crystal, space group, case, theory, cell volume per atom [A^3/atom], experiment
Ga2InMnTi4, P4/mmm, -, r2SCAN, 16.6, -
Fe3Sn7, Im-3m, no spin, r2SCAN, 19.3, -
CoPdZrO6, P21/c, -, r2SCAN+U, 10.2, -
GaLaTe3, Pnma, -, r2SCAN+rVV10, 28.7, -
Tl2TeO6, P321, -, r2SCAN+rVV10, 13.3, -
cobalt trifluoride, I4_1/a, -, r2SCAN+U, 16.6, CoF3 (R-3c): volume = 12.09 Å³/atom (diffraction)
Ca2O4Ta, Pnnm, no spin, r2SCAN, 12.6, -
HfN, P63/mmc, no spin, r2SCAN, 11.8, HfN (Fm-3m): volume = 11.53 Å³/atom (diffraction)
KLaN2Ni, Cmce, -, r2SCAN, 18.7, -
Al2MgSe4, R-3m, -, r2SCAN+rVV10, 24.0, -
MoO5Zr, P2_1/c, -, r2SCAN+rVV10, 13.7, -
Ag2K8S8W, C2, -, r2SCAN, 32.4, -
Ge2La3Ru, Pnma, -, r2SCAN, 26.6, -
Ru2IrO5, Pmn21, -, r2SCAN, 11.0, -
Ag2BiIO6, C2/m, -, r2SCAN+rVV10, 13.4, -
MoO5Zn2, P2_12_12_1, -, r2SCAN, 13.7, -